Calculated properties

With r2SCAN+rVV10, we obtain for a (11-3) slab of UCo3Si2 (C2/m, monoclinic) a surface energy γ of 2.23 J/m^2.

Calculations on ZrTiC2 (R-3m) with PBEsol yield an average volume per atom of 11.3 Å^3/atom.

With r2SCAN+rVV10, we obtain for Ti3Se4 (P6_3/m, hexagonal) a bulk modulus of 67 GPa.

As measured, Hg (R-3m) has a volume of 23.35 Å³/atom (diffraction). With r2SCAN+rVV10, we obtain for rhombohedral Hg (no spin) an average volume per atom of 24.9 Å^3/atom.

With r2SCAN, we obtain for a (11-20) slab of Ti2NiAl3 (P6_3/mmc, hexagonal) an electron work function of 4.11 eV.

Calculations on TmCo2Si2 (I4/mmm, tetragonal) with r2SCAN yield a modulus of rigidity (G) of 111 GPa and an E-modulus of 272 GPa.

In the lab, Mg0.25Zn0.75S (alloy, P63mc) shows a band gap of 3.95 eV (film, 300 K, optical transmission). Calculations on ordered Mg0.25Zn0.75S (P-43m, cubic) with HSE06 yield a computed smallest direct gap of 3.63 eV.

Calculations on interstitial Cu in K2Zn2O3 (P21/c) with r2SCAN, against HSE06's band edges yield a deepest defect transition level, from the nearer of the VBM and CBM of 0.63 eV.

With HSE06, we obtain for AgBi4Cu3W8O32 (P-1, triclinic) an average volume per atom of 13.6 Å^3/atom.

With HSE06, we obtain for Li2SiS3 (Cmc2_1, orthorhombic) a computed band gap of 4.14 eV.

Calculations on the (100) surface of ScNi2Si2 (I4/mmm) with RPBE yield a RPBE Ead(CO) of -1.46 eV.

Calculations on Hg3In2Se6 (C2) with G₀W₀@r2SCAN (with r2SCAN's spin-orbit coupling added) yield a computed direct QP gap (G₀W₀+SOC) of 1.11 eV and a computed Eg,dir − Eg (G0W0+SOC) of 0.00 eV.

As measured, the (10-10) surface of GaN (P63mc) has an electron affinity of 4.06 eV ((10-10) face, scanning tunnelling spectroscopy in vacuum). As measured, GaN (P63mc) has an ionisation energy of 7.5 eV (p-type; sum of electron affinity and band gap). Calculations on a (10-10) slab of wurtzite GaN with r2SCAN yield a depth of the conduction band minimum below the vacuum level in semilocal DFT of 3.61 eV and a semilocal IP of 5.97 eV.

Calculations on HgP2 (P4_32_12, tetragonal) with HSE06 yield a computed band gap of 1.82 eV.

With r2SCAN, we obtain for a (011) slab of MnSn15O32 (Fmmm, orthorhombic) a surface energy γ of 1.43 J/m^2.

Calculations on a (100) slab of HgGa2O4 (Fd-3m, cubic) with r2SCAN yield a surface energy γ of 0.83 J/m^2.